Q: What does PBE give for ScNiGe (Pnma)?
A: The bulk modulus is 123 GPa.

Task: estimate the G₀W₀@r2SCAN result for BSO₄F (Cc) (start: r²SCAN).
Answer: lowest direct r2SCAN+G0W0 bandgap 11.02 eV and lowest direct bandgap relative to the fundamental bandgap (one-shot GW from r2SCAN) 0.00 eV

Q: What does r2SCAN+U give for La₂NiVO₆ (P2₁/c)?
A: The max. atomic moment is 1.68 μB, the saturation magnetisation μ_0M_s is 0.00 T and the lowest energy among non-FM spin configurations, referenced to FM is -1.2 meV per magnetic atom.

Measurements on PdCl2 (phase not stated) find a formation enthalpy of -199 kJ/mol (298 K).
Task: estimate the r2SCAN+rVV10 result for PdCl₂ (C2/m).
Answer: E_f -0.67 eV atom⁻¹

Q: What does r2SCAN+U give for Fe₃VO₄(OH)₄ (Cm)?
A: The net magnetic moment μ is 0.00 μ_B/atom.

Task: estimate the r2SCAN result for Ba₃Lu₂W₂O₁₂ (P-4m2).
Answer: mean atomic volume 14.8 Å^3/atom

Task: estimate the r2SCAN+rVV10 result for GeSbI₂ (P-3m1).
Answer: theoretical VBM–CBM gap 0.14 eV

In the lab, BaFeO3 (Pm-3m) shows a saturation moment per atom of 0.7 μB (cubic perovskite, powder, in a saturating field, magnetisation).
Q: What does r2SCAN+rVV10 give for cubic BaFeO₃ (Pm-3m)?
A: The max. atomic moment is 3.28 μB, the saturation magnetisation μ_0M_s is 0.77 T, the magnitude of the spin polarization at the Fermi level is 94 % and the lowest energy among non-FM spin configurations, referenced to FM is 13 meV per magnetic atom.

Task: estimate the r2SCAN+rVV10 result for Sr4Ca5 (P-3m1).
Answer: mean atomic volume 48.3 Å^3/atom

Q: What does PBEsol with ACBN0's U's give for chalcopyrite AgInS₂?
A: The average ACBN0 Hubbard U on the p orbitals of the most electronegative anion is 2.3 eV.

Task: estimate the r2SCAN result for K₈Pb (R-3).
Answer: theoretical VBM–CBM gap 0.00 eV

Task: estimate the r2SCAN result for V₃Ni₃BeSi₂ (P-62m).
Answer: E_f -0.45 eV atom⁻¹

Task: estimate the HSE06 result for KInTe (P6₃/mmc).
Answer: theoretical VBM–CBM gap 1.02 eV

Task: estimate the r2SCAN result for Li₆AsSeI (P6₃mc).
Answer: mass density 2.91 g/cm^3, formation energy ΔE_cp relative to the most competing phases 44 meV atom⁻¹ and atomization energy per atom 2.90 eV atom⁻¹

Task: estimate the HSE06 result for Na₃Al₂(PO₄)₃ (Cc).
Answer: net magnetic moment μ 0.00 μ_B/atom

Q: What does the RPA on formation and cohesion (on PBEsol's orbitals) give for ordered Mg₀.₅Zn₀.₅Ag (Fm-3m)?
A: The E_coh (RPA) is 2.13 eV atom⁻¹ and the ΔE_f^RPA is -0.17 eV atom⁻¹.